Computed values

Crystal & Space group & Case & Method & Average volume per atom [Å3/atom] & measured \\
\hline
Hf3ZrS6Se2 & Pm & +4.5% biaxial strain in the (001) plane & LDA & 22.6 & - \\
rhombohedral ordered Sn0.4Si0.6 & R3m & - & GFN1-xTB (tight binding) & 26.2 & - \\
rhombohedral Sn2HfZrO6 & R3m & - & SevenNet-0 (machine-learned potential) & 15.0 & - \\
rhombohedral Ge2C3 & R3m & - & r²SCAN+rVV10 & 11.2 & - \\
rhombohedral Mn6ZrO8 & R-3m & - & PBE+U & 12.3 & - \\
cadmium telluride & - & (001) plane strained biaxially by +1.5% & LDA & 33.9 & unstrained CdTe (F-43m): volume = 34.01 Å³/atom (diffraction) \\
hexagonal Y3Cr7B2 & P63/mmc & - & PBE & 14.5 & - \\
orthorhombic LiH2OCl & Cmcm & (100) plane strained biaxially by -0.75% & PET-OMat-S (machine-learned potential) & 11.2 & unstrained LiH2OCl (Cmcm): volume = 11.26 Å³/atom (173 K, diffraction) \\
D022 TiAl3 & I4/mmm & at 1.5 GPa & PBEsol & 15.4 & - \\
Sr3Zr2SnO9 & P4/mmm & at 3 GPa & PET-OMat-S (machine-learned potential) & 14.1 & - \\
Rb3TaO8 & I-42m & - & LDA & 15.4 & volume = 16.76 Å³/atom (diffraction) \\
Li3AuCl4 & I4/mmm & - & PET-MAD-S 1.6 (machine-learned potential) & 18.9 & - \\